{"formula": "monoclinic ordered Al2S1.5Se1.5", "sg": "P2/m, No. 10", "xc": "PBE+D3(BJ)", "volume per atom [A^3/atom]": 19.8}
{"formula": "trigonal Mg2 O3 Zn1", "sg": "P-3m1, No. 164", "case": "-3.6% uniaxial strain parallel to [0001]", "xc": "RPBE+D4", "remark": "without LO-TO splitting", "top zone-centre optical mode [cm^-1]": 621}
{"formula": "Nb3WNi4Si4", "sg": "Pm", "case": "-2.4% biaxial strain in the (001) plane", "xc": "r2SCAN", "electronic density of states near the Fermi level (within about 0.4 eV) [states/eV per atom]": 0.539}
{"formula": "monoclinic ordered Zr0.5Ti0.5O2", "sg": "P2/c, No. 13", "xc": "PET-MAD-S 1.6 (machine-learned potential)", "remark": "without LO-TO splitting", "top zone-centre optical mode [cm^-1]": 796, "expt.": "Zr0.5Ti0.5O2 (zirconium titanate, Zr/Ti disordered, Pbcn): highest zone-centre phonon 790 cm⁻¹ (powder, Raman spectroscopy)"}
{"formula": "orthorhombic Mg1 S2 Te1 Zn2", "sg": "Imm2, No. 44", "xc": "PBE", "mh* (harmonic average over directions) [m₀]": 0.598, "G_VRH [GPa]": 22.44, "Young's modulus (Voigt–Reuss–Hill average) [GPa]": 59.13, "VRH Poisson's ratio": 0.318, "longitudinal sound speed in the polycrystalline material [km/s]": 4.600}
{"formula": "tetragonal Cr1 Hf5 N6", "sg": "P4/mmm, No. 123", "xc": "MACE-MPA-0 (machine-learned potential)", "C44 [GPa]": 85.01, "VRH Poisson's ratio": 0.317, "longitudinal sound speed in the polycrystalline material [km/s]": 5.765, "transverse elastic wave velocity in the polycrystal [km/s]": 2.982, "θD from elastic constants [K]": 443.0}
{"formula": "LiNiF3", "sg": "R-3", "xc": "PBE+U", "largest local spin magnetic moment μ_spin [μ_B]": 1.840}
{"formula": "rhombohedral C7 Si6 Sn1", "sg": "R3m, No. 160", "xc": "PBEsol", "unit cell dimension a [Å]": 3.148, "unit-cell parameter c [Å]": 54.31, "crystallographic density Dx [g/cc]": 3.968, "average nearest-neighbor distance [Å]": 1.897}
{"formula": "orthorhombic As1 Nb1 Se4", "sg": "Cmmm, No. 65", "xc": "RPBE", "D(EF) [states/eV per atom]": 0.261}
{"formula": "zinc blende ZnS", "sg": "F-43m", "case": "-1% biaxial strain in the (001) plane", "xc": "PBE0@PBE", "calculated Eg [eV]": 4.30, "expt.": "unstrained ZnS (sphalerite, F-43m): band gap 3.67 eV"}
{"formula": "WC-type niobium nitride", "xc": "PBEsol", "volume per atom [A^3/atom]": 10.6, "expt.": "volume 10.44 Å³/atom (diffraction)"}
{"formula": "AgSn3", "sg": "Pm-3m", "case": "+1.5% shear strain between [001] and [110]", "xc": "PBE", "calculated Eg [eV]": 0.00}
{"formula": "HfGeSi2O8", "sg": "I-4", "xc": "SevenNet-0 (machine-learned potential)", "remark": "without LO-TO splitting", "top zone-centre optical mode [cm^-1]": 890}
{"formula": "orthorhombic Cu2 Hg1 S4 Sn1", "sg": "Pmn21, No. 31", "xc": "PBE", "E_f [eV atom⁻¹]": -0.30}
{"formula": "Pd3Nb2S8", "sg": "Pbam", "case": "on the lattice of Pd3Nb2Se8", "xc": "BLYP", "remark": "doubtful: a control may not isolate what it is meant to, or may not be quite as described", "calculated smallest valence-to-conduction band gap at the same k-point [eV]": 1.040}
{"formula": "monoclinic Ag1 Co1 P4", "sg": "P21/c, No. 14", "xc": "SevenNet-l3i5 (machine-learned potential)", "E_f [eV atom⁻¹]": -0.15}
{"formula": "alpha-SnCN2H5I3", "sg": "Amm2", "xc": "HSE06@PBE", "calculated smallest valence-to-conduction band gap at the same k-point [eV]": 0.901}
{"formula": "L12 Fe3Pd", "case": "P = 3 GPa, initial space group P4/mmm", "xc": "PBE", "crystallographic density Dx [g/cc]": 8.943, "average nearest-neighbor distance [Å]": 2.620, "closest interatomic contact involving palladium [Å]": 2.620}
{"formula": "cubic Al1 Bi1 O6 Sr2", "sg": "Fm-3m, No. 225", "case": "9 GPa", "xc": "rev-vdW-DF2", "remark": "doubtful", "mh* (harmonic average over directions) [m₀]": 0.948}
{"formula": "orthorhombic Au1 Ir1 La2 Si2", "sg": "Imm2, No. 44", "case": "-3% uniaxial strain parallel to [100]", "xc": "PBEsol", "unit cell dimension a [Å]": 4.100, "cell length b [Å]": 4.299, "unit-cell parameter c [Å]": 14.75, "crystallographic density Dx [g/cc]": 9.239, "average nearest-neighbor distance [Å]": 2.665, "minimum first-shell distance around Au [Å]": 2.498}
{"formula": "hexagonal Mo1 N2 Ti1", "sg": "P-6m2, No. 187", "xc": "r2SCAN", "crystallographic density Dx [g/cc]": 7.311, "average nearest-neighbor distance [Å]": 2.142, "unit cell dimension a [Å]": 2.882, "unit-cell parameter c [Å]": 5.426, "average nearest-neighbor distance at the 6-coordinate Mo site [Å]": 2.137}
{"formula": "orthorhombic BaTiO3 (barium titanate)", "sg": "Amm2, No. 38", "case": "-1.6% uniaxial strain parallel to [100]", "xc": "PBE", "volume per atom [A^3/atom]": 13.6, "expt.": "unstrained BaTiO3 (Amm2): volume 12.87 Å³/atom (diffraction)"}
{"formula": "B2 PdIn", "xc": "SevenNet-0 (machine-learned potential)", "G_VRH [GPa]": 10.59, "Young's modulus (Voigt–Reuss–Hill average) [GPa]": 30.85, "C11 [GPa]": 120.8, "C12 [GPa]": 115.7, "C44 [GPa]": 24.37, "VRH Poisson's ratio": 0.456}
{"formula": "AuAg2AsS4", "sg": "P-42m", "xc": "LDA", "remark": "doubtful", "electronic density of states near the Fermi level (within about 0.2 eV) [states/eV per atom]": 0.286}